alpha-Ga4GeO8 (C2/m) by the study of doping limits (r2SCAN, against HSE06's band edges) → p-type Fermi-level pinning energy above the valence-band maximum 2.16 eV, CBM energy minus n-type Fermi-level pinning energy 0.38 eV
Cd2Ge2AsP3 (001) surface (C2, No. 5) by r2SCAN+rVV10 → surface energy 0.9 J m⁻²
Zr2TaB6 (P6/mmm), (11-21) surface by r2SCAN meta-GGA (remark: on (11−21), next to B and Ta) → r²SCAN barrier height ΔE‡ for dissociating adsorbed H2 0.24 eV, DFT-r2SCAN transition-state energy for bond cleavage in H2 -0.16 eV
MgCN2 (R-3m, No. 166), start: r²SCAN by G0W0 from r2SCAN → smallest vertical quasi-particle gap at the G₀W₀ level with an r²SCAN reference 7.17 eV, ΔEg (direct minus fundamental, G0W0 from r²SCAN) 0.41 eV
MnMgO3 (R-3, No. 148), neutral missing Mg atom, Mg-rich limit by r2SCAN+U → defect formation enthalpy ΔHf 8.9 eV
CsZnScS3 (Cmcm) by r2SCAN+rVV10 → cell volume per atom 25 Å³ per atom
ScBiTe3 (P21/m, No. 11) by r2SCAN+rVV10 → cell volume per atom 33 Å³ per atom
AlInZnS4 (P21/m, No. 11) by r2SCAN+rVV10 → calculated lowest direct bandgap 2.79 eV
C4N5S3 (P21/c, No. 14) by HSE06 hybrid DFT → calculated lowest direct bandgap 0.59 eV
WO9S2 (P21/c, No. 14) by r2SCAN+rVV10 → cell volume per atom 14 Å³ per atom; vs experimental value: volume 13.77 Å³/atom (153 K, diffraction)
Au2TiMg (Fm-3m, No. 225) by r2SCAN meta-GGA → magnetic moment 0.0 Bohr magnetons per atom
CdZn2Se3 (Cc), Sb on Se's site by r2SCAN+rVV10, against HSE06's band edges → acceptor level position above Ev 1.05 eV, deepest defect level measured from the nearest band edge 1.02 eV